DFT results

Mn₄TiV₃ [C2/m] by PET-OMat-S (machine-learned potential) → bulk modulus B0 206 GPa
hexagonal La2O3 [P-3m1] by r²SCAN → bulk modulus B0 122 GPa; vs experimental value: bulk modulus = 113 GPa (powder, high-pressure equation of state)
Ta₅Ti₃ [Im3̄m] by PET-OMat-S (machine-learned potential) → bulk modulus B0 148 GPa
CsKZn2Bi2 [P-3m1] by GGA-PBEsol → bulk modulus B0 23 GPa
Cu₃Rh₂ [R3̄m] by r²SCAN → bulk modulus B0 202 GPa
ordered ZnS₀.₅Te₀.₅ [I4̄2d] by GGA-PBEsol → bulk modulus B0 62 GPa
BaIrO₆Pt [P312] by MACE-MPA-0 (machine-learned potential) → bulk modulus B0 88 GPa
ordered Sn₀.₅Si₂.₅C [Pmm2] by PET-OMAD-S (machine-learned potential) → bulk modulus B0 109 GPa
Cu₂S₂Sr [I4/mmm] by optB88-vdW → bulk modulus B0 74 GPa
TbPdAl5 [P4/mmm] by PET-OMat-S (machine-learned potential) → bulk modulus B0 87 GPa
Al₈Bi₃P₅ [Amm2] by GGA-PBEsol → bulk modulus B0 66 GPa
Ba₆O₈Sn [Fm3̄m] by rigid-ion Morse (force field) → bulk modulus B0 58 GPa
FeSi2 [Fm-3m] by MACE-MPA-0 (machine-learned potential) → bulk modulus B0 146 GPa; vs experimental value: FeSi2 (Cmce): bulk modulus = 243.5 GPa
Sn2InTe4 [P2/m] by MACE-MPA-0 (machine-learned potential) → bulk modulus B0 23 GPa
Be₂HgSTe₄Zn₂ [P1] by SevenNet-0 (machine-learned potential) → bulk modulus B0 49 GPa
CuPd₂Ta [P4/mmm] by EAM (force field) → bulk modulus B0 117 GPa